{"formula": "Al1 B1 Ga4 N6", "sg": "R3, No. 146", "case": "under 2 GPa", "xc": "DFT-r2SCAN", "theoretical bandgap energy [eV]": 3.26}
{"formula": "As1 Co2 O2 Sb1", "sg": "P2_1, No. 4", "xc": "r2SCAN+rVV10", "theoretical bandgap energy [eV]": 0.90}
{"formula": "ordered ZnS0.5Se0.5", "sg": "P3m1, No. 156", "xc": "DFT-HSE06", "theoretical bandgap energy [eV]": 2.68}
{"formula": "Hg4 Mg2 S1 Se5", "sg": "Cm, No. 8", "case": "+0.75% (100) biaxial strain", "xc": "DFT-HSE06", "theoretical bandgap energy [eV]": 1.10}
{"formula": "La1 Pt1 Y1 Zn1", "sg": "Amm2, No. 38", "xc": "DFT-r2SCAN", "theoretical bandgap energy [eV]": 0.00}
{"formula": "Ag2 Sn1 Te4 Zn1", "sg": "I-4, No. 82", "case": "+1.5% (001) biaxial strain", "xc": "HSEsol", "theoretical bandgap energy [eV]": 0.83}
{"formula": "SrNi2As2", "sg": "P-3m1", "xc": "TM", "theoretical bandgap energy [eV]": 0.00, "observed": "SrNi2As2 (I4/mmm): band gap 0 eV (a metal, no gap)"}
{"formula": "ordered PbS0.25Te0.75", "sg": "C2/m, No. 12", "xc": "LAK", "theoretical bandgap energy [eV]": 1.21}
{"formula": "ordered Ge0.25Sn0.625Si0.125", "sg": "Cmm2, No. 35", "case": "(001) biaxial strain, ε∥ = +3%, ε⊥ = 0", "xc": "DFT-HSE06", "theoretical bandgap energy [eV]": 0.00}
{"formula": "Ba2 O3 Sr1", "sg": "Cmcm, No. 63", "xc": "DD-r2SCANH", "theoretical bandgap energy [eV]": 4.97}
{"formula": "ordered Sn0.5Ge0.25Si0.25", "sg": "C2, No. 5", "case": "under uniaxial strain of +2.4% in the [100] direction, other dimensions fixed", "xc": "v2-sregTM", "theoretical bandgap energy [eV]": 0.00}
{"formula": "S1 Se1 Si1", "sg": "Cc, No. 9", "xc": "DFT-HSE06", "theoretical bandgap energy [eV]": 3.76}
{"formula": "ordered Hf0.75Ti0.25O2", "sg": "P-43m, No. 215", "xc": "DD-r2SCANH", "theoretical bandgap energy [eV]": 5.79}
{"formula": "W2CrSe4Te2", "sg": "P3m1", "case": "-2.4% uniaxial strain along [0001]", "xc": "DFT-HSE06", "remark": "not the ground state; doubtful", "theoretical bandgap energy [eV]": 1.18}
{"formula": "Al1 Cl1 S1", "sg": "P3m1, No. 156", "xc": "r2SCAN0", "theoretical bandgap energy [eV]": 6.04}
{"formula": "Ga1 Mg1 Pt6", "sg": "P4/mmm, No. 123", "xc": "HSE03+SOC", "theoretical bandgap energy [eV]": 0.00}
{"formula": "Ta2SiC", "sg": "P63/mmc", "xc": "DFT-HSE06", "theoretical bandgap energy [eV]": 0.00}
{"formula": "SrMg2N2", "sg": "P-3m1", "xc": "vdW-DF", "theoretical bandgap energy [eV]": 1.62}
{"formula": "Cs3Bi2Br9 perovskite", "case": "(0001) biaxial strain, ε∥ = +3%, ε⊥ = 0", "xc": "DFT-PBEsol", "theoretical bandgap energy [eV]": 2.46, "observed": "unstrained Cs3Bi2Br9 (layered vacancy-ordered triple perovskite, P-3m1): optical gap 2.58 eV (powder, 300 K, diffuse reflectance)"}
{"formula": "Al2 Au1 Cu1 Te4", "sg": "I-42m, No. 121", "xc": "HISS", "theoretical bandgap energy [eV]": 1.67}
{"formula": "In1 N6 Sc3 Y2", "sg": "P3m1, No. 156", "xc": "HISS", "theoretical bandgap energy [eV]": 1.91}
{"formula": "Li1 O2 Rh1", "sg": "Fd-3m, No. 227", "xc": "DFT-HSE06", "theoretical bandgap energy [eV]": 3.37}
{"formula": "Li3NbS3Te", "sg": "R3m", "xc": "DSH", "theoretical bandgap energy [eV]": 4.35}
{"formula": "BeCdZn2S4", "sg": "Amm2", "xc": "DFT-HSE06", "theoretical bandgap energy [eV]": 3.03}